Crystal  Symmetry  System  Theory  Remark  Result  measured
Mg1 Sc7  #187  +2.4% isotropic strain within the (0001) plane  DFT-PBE  -  density of states within about 0.2 eV of the Fermi energy 1.878 states/eV per atom  -
β-TaNO  #14  +1.5% [100] uniaxial strain  DFT (LDA)  -  strain energy 2.349 meV per atom; longitudinal stress in uniaxial tension (+) or compression (−) 5.072 GPa  -
Te1 Zn1  -  -  revPBE+D3(BJ)  -  atomic volume 27.8 Å3/atom  volume 28.22 Å³/atom (diffraction)
As1 Li2 N1 Pb1  #123  under biaxial strain of +1% in the (001) plane, other dimensions fixed  DFT-PBE  without LO-TO splitting  highest-frequency Γ mode without LO–TO splitting 483 cm-1  -
SnMgS2  P4mm  at 1 GPa  rev-vdW-DF2  -  a-axis length 4.886 Å; c-axis length 3.949 Å; calculated density 3.649 g/cm³; nearest-neighbor distance averaged over all atoms 2.546 Å; min. Mg–1NN distance 2.466 Å; longest Mg bond length in the first coordination shell 2.466 Å  -
F6 Fe1 Zn2  #136  -  DFT-r2SCAN  -  theoretical E_CBM − E_VBM over the mesh k-points only (may exceed the true Eg, taken as 0 if below 0.1 eV) 0.53 eV  -
C1 N2 Ta3  #155  -  LDA (VWN)  -  density of states within about 0.2 eV of the Fermi energy 0.433 states/eV per atom  -
KRbCo2F6  Fm-3m  -  PET-OMat-S (machine-learned potential)  -  G_VRH 33.22 GPa; polycrystalline Young's modulus (Hill) 85.74 GPa; ν_VRH 0.290; polycrystalline longitudinal sound velocity 5.217 km s⁻¹; vt (polycrystal) 2.835 km s⁻¹; Debye temperature from elastic wave velocities 387.8 K  -
Ag5FI4  I4/mmm  -  rev-vdW-DF2  doubtful: it includes the strain energy of another functional's geometry  formation energy per atom -0.42 eV/atom  -
O4 Si1 Sn1  #65  strained +3.6% in shear between [100] and [001]  rigid-ion Morse (force field)  -  minimum optical phonon frequency ω_min at the Γ point (imaginary modes negative) -219.5 cm-1  -
RuCo5  P-3m1  -3.6% biaxial strain in the (0001) plane, other dimensions held  DFT-PBE  -  nearest-neighbor distance averaged over all atoms 2.438 Å; min. Ru–1NN distance 2.475 Å; longest Ru bond length in the first coordination shell 2.657 Å  -
Hf2 N2 O1  #139  -  DFT-PBEsol  -  atomic volume 17.0 Å3/atom  -
Br6 Ge1 Mg2  -  freestanding sheet, lattice parameters set to Mg2SnBr6 values  DFT-PBEsol  -  theoretical Eg 3.00 eV  -
tetragonal HfO2  -  -  GW (G₀W₀@PBE)  -  theoretical smallest direct gap 6.424 eV  HfO2 (monoclinic, P21/c): smallest direct gap 5.61 eV (powder, 300 K, diffuse reflectance)
GaAlC  F-43m  -  r2SCAN+SOC  -  atomic volume 13.7 Å3/atom  -
Al4 S1 Se3  #156  +1.5% isotropic strain within the (0001) plane  PBE+D3(BJ)  -  strain perpendicular to the (0001) plane -0.838 %  -